ordered Ga0.5Al0.5Bi (P-4m2), uniaxial strain ε = +1% along [001]
functional: DFT (PBE)
lattice constant a: 4.551 angstrom
unit cell dimension c: 6.485 angstrom
crystal density: 6.362 g cm⁻³
mean nearest-neighbour distance: 2.793 angstrom
minimum distance from Bi to its nearest neighbors: 2.792 angstrom
longest Bi bond length in the first coordination shell: 2.796 angstrom

CdZnSSe (P3m1), (0001) in-plane biaxial strain of -1%
functional: DFT (PBEsol)
lattice constant a: 3.976 angstrom
unit cell dimension c: 20.34 angstrom
crystal density: 5.168 g cm⁻³
mean nearest-neighbour distance: 2.443 angstrom
minimum distance from Zn to its nearest neighbors: 2.324 angstrom
longest Zn bond length in the first coordination shell: 2.432 angstrom

ordered W0.5Mo0.5 (P2/m), (001) in-plane biaxial strain of +3%
functional: DFT (PBEsol)
lattice constant a: 2.805 angstrom
unit-cell edge length b: 4.578 angstrom
unit cell dimension c: 7.513 angstrom
crystal density: 14.45 g cm⁻³
mean nearest-neighbour distance: 2.668 angstrom
minimum distance from Mo to its nearest neighbors: 2.665 angstrom

HfTi3Si2Ge2 (Pm), uniaxial strain ε = -1.2% along [100]
functional: DFT (PBE)
lattice constant a: 5.084 angstrom
unit-cell edge length b: 3.746 angstrom
unit cell dimension c: 6.749 angstrom
crystal density: 6.764 g cm⁻³
mean nearest-neighbour distance: 2.552 angstrom
minimum distance from Ti to its nearest neighbors: 2.563 angstrom

Sn4C3Ge (R3m), (0001) in-plane biaxial strain of +0.8%
functional: rev-vdW-DF2
lattice constant a: 3.751 angstrom
unit cell dimension c: 37.81 angstrom
crystal density: 6.309 g cm⁻³
mean nearest-neighbour distance: 2.256 angstrom
minimum distance from Sn to its nearest neighbors: 2.201 angstrom
longest Sn bond length in the first coordination shell: 2.268 angstrom

Sn3GeSi2N8 (Pm), (010) in-plane biaxial strain of -0.8%
functional: DFT (PBE)
lattice constant a: 8.299 angstrom
unit-cell edge length b: 3.216 angstrom
unit cell dimension c: 8.363 angstrom
crystal density: 5.104 g cm⁻³
mean nearest-neighbour distance: 1.841 angstrom
minimum distance from Si to its nearest neighbors: 1.724 angstrom

LiMgPtSn (F-43m)
functional: DFT (PBEsol)
lattice constant a: 6.415 angstrom
crystal density: 8.683 g cm⁻³
mean nearest-neighbour distance: 2.778 angstrom
expt.: a = 6.397 Å (diffraction)

alpha-Ga4GeO8 (C2/m), -2% biaxial strain in the (010) plane
functional: DFT (PBEsol)
lattice constant a: 12.00 angstrom
unit-cell edge length b: 3.056 angstrom
unit cell dimension c: 9.221 angstrom
crystal density: 5.746 g cm⁻³
mean nearest-neighbour distance: 1.843 angstrom
minimum distance from Ga to its nearest neighbors: 1.820 angstrom
expt.: Ga4GeO8 (C2/m): a = 12.169, b = 3.005, c = 9.414 Å (diffraction, on the paper's own axes)

In2GaAlSb4 (P3m1), (11-20) in-plane biaxial strain of -3.6%
functional: DFT (PBE)
lattice constant a: 4.443 angstrom
unit cell dimension c: 14.42 angstrom
crystal density: 5.311 g cm⁻³
mean nearest-neighbour distance: 2.705 angstrom
minimum distance from Al to its nearest neighbors: 2.651 angstrom
longest Al bond length in the first coordination shell: 2.734 angstrom

LiNbS3 (R3c)
functional: DFT (r2SCAN)
lattice constant a: 6.299 angstrom
unit cell dimension c: 17.05 angstrom
crystal density: 3.334 g cm⁻³
mean nearest-neighbour distance: 2.349 angstrom
minimum distance from Nb to its nearest neighbors: 2.303 angstrom
longest Nb bond length in the first coordination shell: 2.303 angstrom

NaLiVO2 (Cm), +1.5% uniaxial strain along [010]
functional: DFT (PBE)
lattice constant a: 5.162 angstrom
unit-cell edge length b: 3.001 angstrom
unit cell dimension c: 8.157 angstrom
crystal density: 2.966 g cm⁻³
mean nearest-neighbour distance: 2.076 angstrom
minimum distance from Li to its nearest neighbors: 1.974 angstrom

InAlPSb (R3m), (0001) in-plane biaxial strain of -2.4%
functional: DFT (PBEsol)
lattice constant a: 4.112 angstrom
unit cell dimension c: 21.41 angstrom
crystal density: 4.678 g cm⁻³
mean nearest-neighbour distance: 2.529 angstrom
minimum distance from In to its nearest neighbors: 2.540 angstrom
longest In bond length in the first coordination shell: 2.706 angstrom

AuCu3V4O12 (R-3)
functional: PBE+U
lattice constant a: 10.46 angstrom
unit cell dimension c: 6.409 angstrom

ScVSe2Te2 (P-6m2)
functional: PBE+D3(BJ)
lattice constant a: 3.689 angstrom
unit cell dimension c: 11.99 angstrom
crystal density: 5.980 g cm⁻³
mean nearest-neighbour distance: 2.686 angstrom

TaNbSe5 (Pm)
functional: DFT (PBE)
lattice constant a: 5.170 angstrom
unit-cell edge length b: 5.011 angstrom
unit cell dimension c: 8.194 angstrom
crystal density: 5.511 g cm⁻³
mean nearest-neighbour distance: 2.517 angstrom
lattice angle β of the conventional cell: 108.3 °

ordered NiSi0.25Ge0.75 (Pm)
functional: DFT (PBE)
lattice constant a: 5.356 angstrom
unit-cell edge length b: 3.442 angstrom
unit cell dimension c: 5.801 angstrom
crystal density: 7.466 g cm⁻³
mean nearest-neighbour distance: 2.338 angstrom
lattice angle β of the conventional cell: 90.00 °

CdSn2GeO4 (Cm), at 3 gigapascals
functional: rev-vdW-DF2
lattice constant a: 4.803 angstrom
unit-cell edge length b: 4.607 angstrom
unit cell dimension c: 11.02 angstrom
crystal density: 6.702 g cm⁻³
mean nearest-neighbour distance: 2.113 angstrom
minimum distance from Cd to its nearest neighbors: 2.231 angstrom

SrPbTi2O6 (I-42m)
functional: DFT (PBEsol)
lattice constant a: 5.518 angstrom
unit cell dimension c: 7.840 angstrom
crystal density: 6.770 g cm⁻³
mean nearest-neighbour distance: 2.097 angstrom
minimum distance from O to its nearest neighbors: 1.957 angstrom
longest O bond length in the first coordination shell: 1.960 angstrom

EuRu4P2 (P4_2/mnm)
functional: PBE+U
lattice constant a: 7.552 angstrom
unit cell dimension c: 3.803 angstrom

HfZrTi2S8 (P3m1), +4.5% biaxial strain in the (0001) plane
functional: PBE+D3(BJ)
lattice constant a: 3.661 angstrom
unit cell dimension c: 22.00 angstrom
crystal density: 4.043 g cm⁻³
mean nearest-neighbour distance: 2.518 angstrom
minimum distance from S to its nearest neighbors: 2.479 angstrom
longest S bond length in the first coordination shell: 2.561 angstrom

In2AlP3 (I-4m2)
functional: DFT (PBEsol)
lattice constant a: 4.053 angstrom
unit cell dimension c: 17.20 angstrom
crystal density: 4.108 g cm⁻³
mean nearest-neighbour distance: 2.459 angstrom

cubic Sr2NiWO6 (Fm-3m), (111) in-plane biaxial strain of -1.6%
functional: DFT (PBEsol)
lattice constant a: 7.793 angstrom
crystal density: 7.216 g cm⁻³
mean nearest-neighbour distance: 2.080 angstrom
minimum distance from Sr to its nearest neighbors: 2.728 angstrom
longest Sr bond length in the first coordination shell: 2.785 angstrom
out-of-plane strain ε⊥ for the (111) orientation: 1.365 %
expt.: Sr2NiWO6 (tetragonal double perovskite, I4/m): density 6.97 g/cm³ (powder, nanostructure, 292 K, X-ray density, nanocrystalline, 49 nm crystallites, XRD Rietveld refinement)

alpha-MoSi2 (I4/mmm), at 3 gigapascals
functional: DFT (PBEsol)
lattice constant a: 3.179 angstrom
unit cell dimension c: 7.799 angstrom
crystal density: 6.410 g cm⁻³
mean nearest-neighbour distance: 2.582 angstrom
minimum distance from Mo to its nearest neighbors: 2.591 angstrom
longest Mo bond length in the first coordination shell: 2.611 angstrom
expt.: MoSi2 (tetragonal, I4/mmm) at ambient pressure: a = 3.203, c = 7.877 Å, density 6.2 g/cm³ (293 K)

Ge2Si (Imma)
functional: DFT (r2SCAN)
lattice constant a: 3.952 angstrom
unit-cell edge length b: 3.954 angstrom
unit cell dimension c: 16.75 angstrom
crystal density: 4.400 g cm⁻³
mean nearest-neighbour distance: 2.408 angstrom
minimum distance from Ge to its nearest neighbors: 2.409 angstrom

GdInN2 (R-3m), (0001) in-plane biaxial strain of +3%
functional: DFT (PBE)
lattice constant a: 3.587 angstrom
unit cell dimension c: 15.96 angstrom
crystal density: 8.406 g cm⁻³
mean nearest-neighbour distance: 2.460 angstrom
minimum distance from N to its nearest neighbors: 2.458 angstrom
longest N bond length in the first coordination shell: 2.465 angstrom

RbK2Cr8O17 (Cm)
functional: PBE+U
lattice constant a: 15.54 angstrom
unit-cell edge length b: 3.929 angstrom
unit cell dimension c: 11.77 angstrom
lattice angle β of the conventional cell: 94.60 °

ordered InAs0.5Sb0.5 (P3m1)
functional: DFT (r2SCAN)
lattice constant a: 4.468 angstrom
unit cell dimension c: 7.364 angstrom
crystal density: 5.560 g cm⁻³
mean nearest-neighbour distance: 2.700 angstrom

thortveitite-type Cd2As2O7
functional: DFT (PBEsol)
lattice constant a: 6.983 angstrom
unit-cell edge length b: 9.097 angstrom
unit cell dimension c: 4.906 angstrom
crystal density: 5.293 g cm⁻³
mean nearest-neighbour distance: 1.800 angstrom
lattice angle β of the conventional cell: 101.6 °
expt.: a = 6.945, b = 9.037, c = 4.853 Å (X-ray diffraction, on the paper's own axes)

Nb2V2CN3 (Imm2), uniaxial strain ε = +1.5% along [001]
functional: DFT (r2SCAN)
lattice constant a: 2.872 angstrom
unit-cell edge length b: 11.02 angstrom
unit cell dimension c: 5.042 angstrom
crystal density: 7.114 g cm⁻³
mean nearest-neighbour distance: 2.123 angstrom
minimum distance from Nb to its nearest neighbors: 2.134 angstrom

Li4MoFe3P4 (Amm2)
functional: DFT (PBE)
lattice constant a: 3.678 angstrom
unit-cell edge length b: 7.500 angstrom
unit cell dimension c: 12.27 angstrom
crystal density: 4.073 g cm⁻³
mean nearest-neighbour distance: 2.383 angstrom

RuNiGe2 (Pmc21), +2.4% biaxial strain in the (001) plane
functional: DFT (r2SCAN)
lattice constant a: 3.237 angstrom
unit-cell edge length b: 6.342 angstrom
unit cell dimension c: 5.623 angstrom
crystal density: 8.777 g cm⁻³
mean nearest-neighbour distance: 2.403 angstrom
minimum distance from Ni to its nearest neighbors: 2.381 angstrom

Heusler YbAu2In, (111) in-plane biaxial strain of -0.75%
functional: DFT (PBEsol)
lattice constant a: 6.809 angstrom
crystal density: 14.35 g cm⁻³
mean nearest-neighbour distance: 2.937 angstrom
minimum distance from Au to its nearest neighbors: 2.935 angstrom
longest Au bond length in the first coordination shell: 2.988 angstrom
out-of-plane strain ε⊥ for the (111) orientation: 0.676 %
expt.: unstrained YbAu2In (Heusler type, Fm-3m): a = 6.86 Å (298 K, cubic cell doubled relative to CsCl cell)